{"formula": "LiCo2Si", "sg": "Fm-3m", "xc": "GGA-PBEsol", "average volume per atom [Å³/atom]": 9.8}
{"formula": "intermetallic Mn₂CoGa", "sg": "F4̄3m, No. 216", "case": "+2.4% biaxial strain in the (001) plane", "xc": "PBEsol+DMFT", "maximum dynamically screened moment of a d shell in the paramagnetic state [Bohr magnetons]": 3.277, "largest instantaneous d-electron local moment [Bohr magnetons]": 3.501}
{"formula": "AsLa₂O₂SbZn₂", "sg": "P4mm, No. 99", "case": "+0.8% biaxial strain in the (001) plane", "xc": "MACE-MPA-0 (machine-learned potential)", "lowest zone-centre optic mode frequency (negative when imaginary) [cm-1]": 49.54}
{"formula": "In2GaPSb2", "sg": "I-4m2", "xc": "r²SCAN", "remark": "doubtful: the gap is so narrow that the bands may be crossed or inverted", "theoretical band gap [eV]": 0.02}
{"formula": "R-Nb₂O₅", "sg": "C2/m, No. 12", "case": "+1% uniaxial strain along [010]", "xc": "MACE-MPA-0+D3(BJ) (machine-learned potential)", "E(ε) − E(0) [meV per atom]": 0.804, "applied uniaxial stress (σ > 0 for tension) [GPa]": 1.757}
{"formula": "intermetallic MgPtIn", "sg": "F4̄3m, No. 216", "xc": "GGA-PBEsol", "D(E) averaged from about 0.2 eV below to about 0.2 eV above EF [states/eV per atom]": 0.443, "⟨vF⟩ [10⁵ m/s]": 8.965, "G_Hill [GPa]": 23.92, "Young's modulus (Voigt–Reuss–Hill average) [GPa]": 66.05, "single-crystal elastic constant C11 [GPa]": 126.7, "single-crystal elastic constant C12 [GPa]": 74.98}
{"formula": "thallium aluminum fluoride TlAlF₄", "sg": "P4/mmm, No. 123", "xc": "HSE", "average volume per atom [Å³/atom]": 14.4, "measured": "volume = 13.87 Å³/atom (diffraction)"}
{"formula": "Ta2TiWC3", "sg": "R3m", "xc": "GGA-PBEsol", "single-crystal elastic constant C33 [GPa]": 476.2, "single-crystal elastic constant C44 [GPa]": 108.0, "Voigt-Reuss-Hill Poisson ratio ν_VRH": 0.304, "longitudinal sound velocity vl (polycrystalline) [km/s]": 6.008, "transverse elastic wave velocity in the polycrystal [km/s]": 3.190, "θD from elastic constants [K]": 469.8}
{"formula": "Be2Mg2Se3Te", "sg": "R3m", "case": "-1% uniaxial strain along [1-100]", "xc": "r²SCAN", "lowest zone-centre optic mode frequency (negative when imaginary) [cm-1]": 28.27, "ε∞ (isotropic average)": 5.248, "n∞ (orientational average)": 2.291}
{"formula": "intermetallic Sc₂ZnIn", "sg": "P4/mmm, No. 123", "xc": "r²SCAN+D3(BJ)-ATM", "average volume per atom [Å³/atom]": 20.0}
{"formula": "intermetallic Sc₄TiVPt₆", "sg": "C2/m, No. 12", "xc": "GGA-PBEsol", "D(E) averaged from about 0.4 eV below to about 0.4 eV above EF [states/eV per atom]": 0.795, "spin polarisation near the Fermi level [%]": 8.16, "G_Hill [GPa]": 40.69, "Young's modulus (Voigt–Reuss–Hill average) [GPa]": 112.6, "largest atomic spin magnetic moment [Bohr magnetons]": 2.252, "Voigt-Reuss-Hill Poisson ratio ν_VRH": 0.384}
{"formula": "Na₂O₆SiTe", "sg": "R3, No. 146", "xc": "r²SCAN", "remark": "doubtful", "directionally averaged hole effective mass (harmonic mean) [m_e]": 5.542}
{"formula": "cobalt nickel boride CoNiB₂", "sg": "Amm2, No. 38", "case": "at 12 GPa", "xc": "r²SCAN", "lattice parameter a [Å]": 2.936, "b [Å]": 2.849, "cell parameter along the c axis [Å]": 7.143, "density [g/cm³]": 7.742, "average nearest-neighbor distance ⟨dNN⟩ [Å]": 1.909, "shortest Co–X distance (X in the first shell) [Å]": 2.046}
{"formula": "CoPt2Cu", "sg": "P4/mmm", "xc": "PBEsol+DMFT", "theoretical band gap [eV]": 0.00}
{"formula": "HfIr2Ga", "sg": "I4/mmm", "case": "-1.6% biaxial strain in the (001) plane", "xc": "TM", "average volume per atom [Å³/atom]": 15.1}
{"formula": "ZrPdAuZn", "sg": "F-43m", "xc": "GGA-PBEsol", "lowest zone-centre optic mode frequency (negative when imaginary) [cm-1]": 79.88}
{"formula": "MgTe", "sg": "Pmmn", "xc": "r²SCAN+D3(BJ)", "average volume per atom [Å³/atom]": 34.7, "measured": "MgTe (P63mc): volume = 33.00 Å³/atom (diffraction)"}
{"formula": "intermetallic Ta₄Rh", "sg": "I4/m, No. 87", "xc": "SevenNet-l3i5 (machine-learned potential)", "remark": "doubtful: it relaxed to a cell whose proportions differ from the given one's by over 8%; without LO-TO splitting", "highest phonon wavenumber at q = 0 (without LO–TO splitting) [cm-1]": 149}
{"formula": "barium zinc tin arsenide Ba₂Zn₂SnAs", "sg": "P6̄m2, No. 187", "xc": "AM05", "enthalpy of formation [eV per atom]": -0.58}
{"formula": "tin telluride SnTe", "sg": "Pnma, No. 62", "case": "at 4 GPa", "xc": "DFT-LDA", "average volume per atom [Å³/atom]": 27.6, "measured": "SnTe (Fm-3m) at ambient pressure: volume = 31.11 Å³/atom (diffraction)"}
{"formula": "chalcostibite CuS₂Sb", "sg": "Pnma, No. 62", "xc": "r²SCAN+D3(BJ)-ATM", "enthalpy of formation [eV per atom]": -0.38, "measured": "formation enthalpy = -119 kJ/mol (298 K, EMF)"}
{"formula": "Cu₂GeHgSSeTe₂", "sg": "Cm, No. 8", "xc": "r²SCAN", "D(E) averaged from about 0.4 eV below to about 0.4 eV above EF [states/eV per atom]": 0.144, "highest Gamma-point phonon wavenumber of the calculated cell [cm-1]": 317.3, "mixing enthalpy with respect to Cm Cu₂HgGeS₃Se and Cm Cu₂HgGeTe₃Se [meV per atom]": 24.84}
{"formula": "MgPb2Zn2Se5", "sg": "I-4m2", "xc": "GGA-PBEsol", "average volume per atom [Å³/atom]": 28.6}
{"formula": "GeSi3O8", "sg": "C2/m", "xc": "r²SCAN", "θD from elastic constants [K]": 1064}
{"formula": "Au₂CuIn₃Ni₃Pd₃", "sg": "P1̄, No. 2", "xc": "DFT-LDA", "remark": "doubtful: the average over energy may be far from the value at the Fermi level itself, and can even change the other way", "D(E) averaged from about 0.4 eV below to about 0.4 eV above EF [states/eV per atom]": 0.417}
{"formula": "AgAsF₁₂Sb", "sg": "P1, No. 1", "xc": "r²SCAN+D3(BJ)", "theoretical band gap [eV]": 0.00}
{"formula": "K3AuC4N4", "sg": "R3c", "xc": "r²SCAN+D3(BJ)-ATM", "average volume per atom [Å³/atom]": 19.7}
{"formula": "ordered Zr₀.₅Ti₀.₅N", "sg": "R3̄m, No. 166", "xc": "GGA-PBEsol", "bulk resistivity at room temperature [μΩ cm]": 15.4}
{"formula": "BaSr", "sg": "Pmmn", "xc": "rev-vdW-DF2", "theoretical band gap [eV]": 0.00}
{"formula": "intermetallic Co₄CuAgAl₄", "sg": "Pm, No. 6", "xc": "optB86b-vdW", "remark": "doubtful: it includes the strain energy of another functional's geometry", "mixing enthalpy with respect to R3m Co₂AgAl₂ and R3m Co₂CuAl₂ [meV per atom]": 1.218}
{"formula": "Mg3ZnTe4", "sg": "P-43m", "xc": "AM05", "average volume per atom [Å³/atom]": 32.4}
{"formula": "Sc₂Se₇Si₂", "sg": "C2/m, No. 12", "xc": "GGA-PBEsol", "K0 [GPa]": 49}